compound & symmetry & case & experiment & method & remark & result \\
\hline
tetragonal HfLa₄N₅ & I4 & - & - & DFT (r2SCAN) & - & least plasma energy over polarisations 2.51 eV; ratio of the second-greatest to the greatest of the three principal plasma energies 0.80; share of sunlight that a flat surface absorbs 72 %; transmittance of daylight through a film 10 nm thick 70 %; plasmonic quality −ε1/ε2 at 633 nm 0.00; reflectance at 633 nm 20 % \\
orthorhombic OSc₄Y (100) surface & Cmcm & - & - & DFT (r2SCAN) & - & surface energy 1.1 J/m2 \\
orthorhombic PSbSr₂Zn & Cmc2₁ & - & - & DFT (r2SCAN) & - & magnetic moment 0.0 μB/atom \\
monoclinic CdCu₂SeSnTe₃ & Cm & - & - & r²SCAN+rVV10 with the gap of HSE06, with independent particles & - & film's extinction coefficient k at 365 nm 1.18; film's refractive index n at 365 nm 3.14 \\
rhombohedral C₄NZr₈ & R3̄m & - & - & DFT (r2SCAN) & - & volume 16 Å³/atom \\
ZnInAsSe & R3m & - & - & r²SCAN's bands fitted to HSE06's (with spin-orbit coupling) & - & band gap of the bands used, in HSE06 with spin-orbit coupling 0.85 eV \\
monoclinic AgAuTe₄ & P2/c & - & bulk modulus 41.1 GPa (low-pressure monoclinic P2/c, single crystal, 300 K, high-pressure XRD) & r²SCAN+rVV10 & - & bulk modulus 36 GPa \\
Bi2O2(TeO3) & Aem2 & gap: HSE06, wavelength: 589, thickness: 500 & - & r²SCAN with independent particles and HSE06's gap & - & spread of the onset of absorption between polarisations 0.70 eV; absorption coefficient at 589 nm 0.00 per μm; limiting solar efficiency of a film 500 nm thick 0.8 %; electronic permittivity by independent particles 4.87; Abbe number 19.9 \\
In5SnSb3Te & P1 & - & - & r²SCAN+rVV10 & - & theoretical band gap 0.1 eV \\
orthorhombic As₄HfLu₃ & Cmmm & - & - & DFT (r2SCAN) & - & shear modulus 70 GPa; Young's modulus 170 GPa \\
LaNi2Ge2 & C2/c & - & - & DFT (r2SCAN) & - & spin polarisation of the current, negative for the minority spin 0.00 %; lowest plasma frequency of any direction 2.98 eV; highest plasma frequency of any direction 3.39 eV; resistivity times mean free path 16.5 10⁻¹⁶ Ω m²; resistivity times mean free path, along the best axis 15.3 10⁻¹⁶ Ω m²; resistivity times mean free path, along the worst axis 18.5 10⁻¹⁶ Ω m² \\
rhombohedral Mg₃MoO₆ & R3 & - & - & r²SCAN+rVV10 & without LO-TO splitting & highest zone-center phonon 795 cm-1 \\
orthorhombic KNaS & Pnma & - & - & r²SCAN+rVV10 & - & formation energy -1.3 eV/atom \\
cubic Ca₃In₂O₁₂Si₃ & Ia3̄d & - & - & r²SCANh & - & formation energy -3.0 eV/atom \\
orthorhombic Cd₄Se₃Te & Pmm2 & - & - & AMSET without the carriers' screening of phonons (r²SCAN's bands fitted to HSE06's, with spin-orbit coupling) & - & mobility of electrons at 300 K by AMSET 468 cm²/(V s); peak power factor with electrons at 300 K by AMSET 2.7 μW/(cm K²); Seebeck coefficient with 10¹⁹ electrons per cm³ at 300 K by AMSET -77 μV/K; peak figure of merit with electrons at 300 K for an assumed lattice 0.08; mobility of electrons at 300 K by AMSET along the second-best axis 468 cm²/(V s); rate at which polar phonons scatter electrons in the pure crystal at 300 K 32.0 per ps \\
HgZn2Se3 & Cc & - & - & perturbation theory (r²SCAN) & - & electronic permittivity, as AMSET was given it 7.8 \\